According to MACE-MPA-0 (machine-learned potential), GeSnO$_{4}$ (space group P$\bar{6}$m2) has an E$_{form}$ of -1.5 eV/atom. According to PET-OMAD-S+D3(BJ) (machine-learned potential), the tin carbide SnC$_{3}$ (space group P$\bar{4}$m2) (-0.8% axial strain in the [001] direction) has a mean atomic volume of 10 Å³ per atom. According to GGA-PBEsol, fergusonite YNbO$_{4}$ (-0.8% axial strain in the [100] direction) has a mean atomic volume of 12 Å³ per atom. In the lab, unstrained YNbO4 (C2/c) shows a volume of 12.36 Å³/atom (diffraction). At the HSE level, GaAl$_{2}$PAs$_{2}$ (space group P3m1) shows a calculated direct band gap of 2.324 eV. At the PET-MAD-S 1.6 (machine-learned potential) level, HfTaTi2Si4 (space group Pmmm) shows an E$_{form}$ of -0.4 eV/atom. According to GGA-PBE, the cadmium zinc sulfide CdZnS$_{2}$ (space group Ima2) has a hole conductivity effective mass (directional harmonic mean) of 0.356 mₑ. According to GGA-PBE, cryolite-type Na$_{3}$ScCl$_{6}$ ((001) biaxial strain, ε = -1.6%) has a mean atomic volume of 24 Å³ per atom. According to RPBE, the gold bismuth sulfide AuBiS$_{2}$ (space group P3m1) (using the AuBiSe$_{2}$ cell parameters) has a DOS within ~0.2 eV of E$_{F}$ of 0.250 states/eV per atom and a mean carrier speed at the Fermi energy of 3.693 10⁵ m/s.